Calculated properties

Fe₃Te₄ (No. 121), (001) face
functional: DFT-r2SCAN
work function: 5.22 eV

AuSO4 (Pbca)
functional: HSE06+D3
volume: 14.6 Å³/atom
experiment: volume = 14.71 Å³/atom (diffraction)

RbKSn₂O₃ (No. 198)
functional: DFT-HSE06
calculated least direct gap: 1.97 eV
calculated band gap with spin-orbit coupling: 1.83 eV

CaBi₂O₆ (No. 162), (21̄1̄2) face
functional: DFT-r2SCAN
surface energy: 0.91 J/m2

LaNiZn (No. 62)
functional: DFT-r2SCAN
bulk modulus: 72 GPa

BaCu₂SnS₄ (No. 152)
functional: DFT-r2SCAN
bulk modulus: 59 GPa

KTi6Ru6Al2Bi2 (Pmm2)
functional: DFT-r2SCAN
bulk modulus: 79 GPa

Ba3AgCdS3F3 (P-4m2)
functional: G0W0 with spin-orbit coupling
calculated band gap: 3.02 eV